Calculated properties

Task: estimate the PET-MAD-S 1.6 (machine-learned potential) result for BePb₅S₃Se₃ (P3m1).
Answer: V/N 32.5 Å^3/atom

Q: What does PBEsol+U+SOC give for FeIO₆Rb (P312) (at 5 GPa)?
A: The maximum local spin moment is 3.139 μB and the largest magnitude of the atomic orbital moment μ_L is 0.021 μB.

Q: What does DFT (LDA) give for CoPd₇ (I4/mmm) (remark: not the ground state)?
A: The V/N is 13.8 Å^3/atom.

Q: What does DFT-PBEsol give for AlInZr₄ (Pm)?
A: The density of states N(E) averaged over approximately E_F ± 0.4 eV is 0.960 states/eV per atom.

Task: estimate the DFT-r2SCAN result for As₃Fe₂Ti₂Zr₂ (Ima2).
Answer: V/N 15.4 Å^3/atom

Task: estimate the DFT-HSE06 result for rhombohedral BaBiO₃ (R-3).
Answer: V/N 16.4 Å^3/atom
When it is measured, the volume is 16.58 Å³/atom (diffraction).

Q: What does SevenNet-0 (machine-learned potential) give for Al₇Nb₂Ni₂Ta (Cm)?
A: The formation energy is -0.36 eV/atom.

Task: estimate the DFT-r2SCAN result for VFe2Pd6 (Fmmm) (-3% uniaxial strain along [001], other dimensions held) (remark: doubtful).
Answer: calculated band gap 0.00 eV

Task: estimate the DFT-r2SCAN result for Pd3InSn2 (P6/mmm) (P6/mmm order with 30% unlike pairs).
Answer: formation energy -0.47 eV/atom

Q: What does HSE06+D3 give for BC₅Cl₂MnO₅ (Fdd2)?
A: The calculated band gap is 5.11 eV.

Task: estimate the DFT-PBEsol result for GePt₂Ru₂Si₃ (Pm).
Answer: formation energy -0.64 eV/atom

Q: What does rSCAN give for InHBr2 (I4/mcm) (remark: doubtful: it includes the strain energy of another functional's geometry)?
A: The formation energy is -0.59 eV/atom.